First-principles data

Task: estimate the PBE+D3(BJ) result for hexagonal TaReS4 in P-6m2.
Answer: electronic DOS in a window of about ±0.2 eV centered on the Fermi energy 0.675 states/eV per atom, spin polarization near E_F 10.71 % and maximum site-projected spin moment 0.262 μB

Q: What does DFT-PBEsol give for hexagonal Be5Zr in P6/mmm?
A: The density is 3.685 g/cm^3, the nearest-neighbor distance averaged over all atoms is 2.240 Å, the unit-cell parameter a is 4.538 Å, the c lattice constant is 3.444 Å and the mean bond length between the Zr site and its 18 nearest neighbours is 2.772 Å.
In the lab, Be5Zr (P6/mmm) shows a density of 3.598 g/cm³ (X-ray density) and a = 4.564, c = 3.485 Å (CaCu5 type).

Q: What does DFT-PBE give for YSc4N5 in Immm (-3% biaxial strain in the (100) plane)?
A: The volume is 12 Å^3/atom.

Task: estimate the DFT-PBEsol result for tetragonal potassium trifluoroferrate(II) in P4/mmm.
Answer: volume 14 Å^3/atom
In the lab, KFeF3 (Pm-3m) shows a volume of 13.98 Å³/atom (diffraction).

Q: What does optB88-vdW give for InAl4BN6 in P3m1?
A: The theoretical bandgap energy is 1.4 eV.

Task: estimate the HSE06@PBE result for rhombohedral NaBiSSe in R3m.
Answer: theoretical bandgap energy 1.9 eV

Q: What does DFT-PBE give for LiNbO3-type lithium metatantalate (+2.4% biaxial strain in the (0001) plane) (remark: without LO-TO splitting)?
A: The ω_max(Γ) is 878 cm-1.

Task: estimate the DFT-PBE result for rhombohedral Hf3V2N5 in R-3m (+1% uniaxial strain along [0001]).
Answer: unit-cell parameter a 3.134 Å, c lattice constant 37.47 Å, density 11.06 g/cm^3, nearest-neighbor distance averaged over all atoms 2.182 Å, minimum first-shell distance around V 2.074 Å and distance from vanadium to the furthest atom in its first coordination sphere 2.206 Å